- MgZn3O4 in R3m: MACE-MPA-0+D3(BJ) (machine-learned potential) volume 12.1 Å³ per atom
- orthorhombic AgCuNiSn in Pmm2: PBEsol volume 14.8 Å³ per atom
- trigonal Ge2PtZn in P-3m1: SevenNet-0 (machine-learned potential) volume 18.7 Å³ per atom
- orthorhombic AlLiP3Ta in Ama2: MACE-MPA-0 (machine-learned potential) volume 20.2 Å³ per atom
- WMoSe4 in Pmma: rev-vdW-DF2 volume 20.6 Å³ per atom
- tetragonal Au2InPd in P4/mmm, -3% (001) biaxial strain: PBEsol volume 16.9 Å³ per atom
- pyrite-type PtSb2: r2SCAN volume 22.9 Å³ per atom [measured: volume = 22.28 Å³/atom (diffraction)]
- orthorhombic Be8Er3Mn2Rh in Immm: PBE volume 13.7 Å³ per atom
- rhombohedral AlNi2SbTi2 in R3m, +1.6% (0001) biaxial strain: PBEsol volume 16.3 Å³ per atom
- monoclinic GeN4Si2 in P2_1/m, -1% strain applied along the [010] axis: GFN1-xTB (tight binding) volume 11.8 Å³ per atom
- L12 Ni3Pd in Pm-3m: r2SCAN volume 11.7 Å³ per atom
- rhombohedral ordered Ge0.25Sn0.75O2 in R3m: rigid-ion Morse (force field) volume 26.7 Å³ per atom
- tetragonal ordered Hf0.5Zr0.5O2 in P-4m2, at a pressure of 4 GPa: PET-OMat-S (machine-learned potential) volume 11.1 Å³ per atom
- Sb2Te3 in R-3m: r2SCAN+rVV10 volume 33.0 Å³ per atom [measured: volume = 31.24 Å³/atom (diffraction)]
- rhombohedral Al2BaHfO6 in R32: PBEsol volume 10.7 Å³ per atom
- Ag in Fm-3m: r2SCAN volume 17.3 Å³ per atom [measured: volume = 17.06 Å³/atom (diffraction)]
- rhombohedral AlLa2O6Y in R-3: CHGNet 0.3.0 (machine-learned potential) volume 13.3 Å³ per atom
- Heusler Ni2MnSn in Fm-3m, -0.8% biaxial strain in the (111) plane: LDA volume 12.7 Å³ per atom [measured: unstrained Ni2MnSn (Fm-3m): volume = 13.85 Å³/atom (diffraction)]
- trigonal HgInPt in P3m1, -3.6% (0001) biaxial strain: r2SCAN volume 21.9 Å³ per atom
- rhombohedral Li2MoO6Ti in R3: PBE volume 10.4 Å³ per atom
- tetragonal HfO6PbSr2 in P4/mmm: MACE-MPA-0 (machine-learned potential) volume 14.9 Å³ per atom
- Cs2FCl in R-3m: SevenNet-0 (machine-learned potential) volume 35.6 Å³ per atom
- orthorhombic AuPdSn8 in C222, at a pressure of 4 GPa: PET-MAD-S 1.6 (machine-learned potential) volume 23.3 Å³ per atom
- hexagonal ReS2Te2Ti in P-6m2, at a pressure of 1 GPa: rev-vdW-DF2 volume 21.5 Å³ per atom
- monoclinic AlNbO4, +2.4% strain applied along the [100] axis: MACE-MPA-0 (machine-learned potential) volume 12.4 Å³ per atom
- tetragonal AlCoLa2O6 in P4/mmm, at a pressure of 4 GPa: PBE volume 10.9 Å³ per atom
- trigonal ordered Sb2Se0.75Te0.25 in P3m1, -1.2% (0001) biaxial strain: r2SCAN volume 29.7 Å³ per atom
- pyrite-type Se2Zn, -1% strain applied along the [110] axis: PET-OMat-S (machine-learned potential) volume 21.5 Å³ per atom
- tetragonal CuInP4Sn2 in I-4, +1.2% strain applied along the [001] axis: PET-MAD-S 1.6 (machine-learned potential) volume 23.5 Å³ per atom
- Fe7Ge4 in P-6m2: PET-OMat-S (machine-learned potential) volume 12.9 Å³ per atom
- monoclinic O5TiW in Pm, +1% (001) biaxial strain: r2SCAN volume 12.1 Å³ per atom
- trigonal O2Ti in P3_221, -0.8% (0001) biaxial strain: PBE+D2 volume 18.6 Å³ per atom [measured: unstrained O2Ti (P42/mnm): volume = 10.40 Å³/atom (diffraction)]